compound, space group, case, theory, remark, result, lab value
Rb₂AcYS₄, P2/m, -, hybrid DFT (HSE06), -, calculated lowest direct band-gap energy E_dir 3.449 eV, -
Sr₃Ga₃Ge₂SbO₁₄, P321, -, hybrid DFT (HSE06), without LO-TO splitting, highest Γ-point phonon frequency 846 cm⁻¹, -
chalcostibite copper antimony disulfide, Pnma, uniaxial strain ε = +3.6% along [100], hybrid DFT (HSE06), -, maximum first-shell bond length around sulfur 2.434 Å; average strain perpendicular to the loading direction -0.618 %, -
LuWO₄, P2/c, +0.8% biaxial strain parallel to (010), MACE-MPA-0 (machine-learned potential), -, elastic strain energy 1.204 meV per atom; direction-averaged in-plane stress σip (positive for tension) 2.051 GPa, -
Sn₂SSe₂Te, P3m1, -, SCAN+rVV10, -, formation enthalpy -0.28 eV atom⁻¹, -
Fe₃CoPt₂, P4/mmm, -, DFT-PBEsol, -, transverse elastic wave velocity in the polycrystal 2.655 km s⁻¹; Debye temperature ΘD from the average sound velocity 379.8 K, -
TaCu₂Al₃, P4/mmm, -, vdW-DF2, -, V/N 15.2 Å3/atom, -
TiSb₂Rh₉, P-3m1, -, PET-OMAD-S (machine-learned potential), -, Hill shear modulus 107.4 GPa; Hill-averaged Young's modulus 275.1 GPa; stiffness matrix element C11 375.9 GPa; stiffness matrix element C12 139.0 GPa; stiffness matrix element C13 115.4 GPa; stiffness matrix element C33 388.1 GPa, -
CaGaAlSe₂S₂, P2₁, -1.6% biaxial strain parallel to (010), DFT-PBEsol, -, "lowest ω_opt(Γ) (< 0 if imaginary) 38.41 cm⁻¹; mean electronic dielectric constant ε∞ 5.919; n_avg (long-wavelength limit, mean over directions) 2.433", -
Ag₂SnSSe₂, Cmc2₁, -, PET-MAD-S 1.6 (machine-learned potential), -, lowest ω_opt(Γ) (< 0 if imaginary) 22.07 cm⁻¹, -
Ti2SnC, R3m, -, LAK, -, DOS near EF (about ±0.2 eV) 0.366 states/eV per atom; Fermi-surface average of vF 5.482 10⁵ m/s, -
In₄P₃As, P3m1, uniaxial strain ε = +1.6% along [0001], hybrid DFT (HSE06), without LO-TO splitting, highest Γ-point phonon frequency 330 cm⁻¹, -
InGa₃PAs₃, Amm2, -, GFN1-xTB (tight binding), -, V/N 24.0 Å3/atom, -
MgCuZnCdSe4, I-4, at 4 GPa, DFT-PBEsol, -, lowest ω_opt(Γ) (< 0 if imaginary) 46.92 cm⁻¹, -
SrPdP, I41md, -, MS2, -, DOS near EF (about ±0.2 eV) 0.425 states/eV per atom, -
Mg5Sc3, I4/mmm, -, PET-OMAD-S (machine-learned potential), without LO-TO splitting, highest Γ-point phonon frequency 258 cm⁻¹, -
hexagonal barium bromide, -, uniaxial strain ε = +3% along [1-100], DFT (LDA), -, V/N 31.7 Å3/atom, unstrained BaBr2 (Pnma): volume = 33.90 Å³/atom (diffraction)
Ni₄TeS₃, Pm, "uniaxial [100] strain of +1.5%, laterally clamped", hybrid DFT (HSE06), -, calculated band gap Eg 0.00 eV, -
TaWSe₃S, Pm, -, rVV10, without LO-TO splitting, highest Γ-point phonon frequency 343 cm⁻¹, -
Zn₃SnO, Pm-3m, -, PET-OMAD-S (machine-learned potential), without LO-TO splitting, highest Γ-point phonon frequency 263 cm⁻¹, -
HfZr₂SiO₈, I-42m, -, DFT-PBEsol, -, orientationally averaged effective hole mass (harmonic average) 2.017 m_0; Hill shear modulus 48.23 GPa; Hill-averaged Young's modulus 135.2 GPa; stiffness matrix element C11 376.4 GPa; stiffness matrix element C12 218.1 GPa; stiffness matrix element C13 131.8 GPa, -
In₂AgSn₂, P-3m1, -, DFT (LDA), -, DOS near EF (about ±0.2 eV) 0.400 states/eV per atom, -
ZrMo₃S₄Se₂Te₂, P1, -, HSE06+D3(BJ), doubtful: it includes the strain energy of another functional's geometry, ΔH_mix relative to Mo₂S₂SeTe (Cm) and Zr₂S₂SeTe (Cm) 85.69 meV per atom, -
ottemannite (tin sesquisulfide), -, uniaxial strain ε = +1% along [010], hybrid DFT (HSE06), -, a-axis lattice constant 9.207 Å; cell parameter along the b axis 3.779 Å; cell parameter along the c axis 14.55 Å; density ρ 4.378 g/cm^3; average nearest-neighbor distance 2.551 Å; shortest bond length from S to its first coordination sphere 2.505 Å, "Sn2S3 (Pnma): a = 8.878, b = 3.751, c = 14.02 Å (diffraction, on the paper's own axes); unstrained Sn2S3 (ottemannite, Pnma): density = 4.87 g/cm³ (synthetic)"
Ti3Co2Ir3, P-62m, -, hybrid DFT (HSE06), doubtful, DOS near EF (about ±0.2 eV) 0.547 states/eV per atom, -
TiVC, Cm, -, DFT (r2SCAN), -, DOS near EF (about ±0.2 eV) 0.783 states/eV per atom, -
Ba₂TlTaO₆, Fm-3m, -, hybrid DFT (HSE06), -, calculated lowest direct band-gap energy E_dir 4.286 eV, -
Ga₃AlN₃As, Pm, lattice fixed to that of In₃AlN₃As, PET-MAD-S 1.6 (machine-learned potential), -, lowest ω_opt(Γ) (< 0 if imaginary) 92.89 cm⁻¹, -
LaAgSb, P-6m2, -, revTPSS, -, calculated band gap Eg 0.00 eV, -
CdHg₂Zn₂S₅, R3m, -, AM05, -, average electron effective mass 0.08 m_0, -
zircon-type lutetium orthophosphate, -, pressurized to 6 GPa, PET-OMAD-S (machine-learned potential), -, V/N 11.1 Å3/atom, LuPO4 (I41/amd) at ambient pressure: volume = 11.40 Å³/atom (diffraction)
Rh2NiAl, P4/mmm, -, HSEsol, without LO-TO splitting, highest Γ-point phonon frequency 334 cm⁻¹, -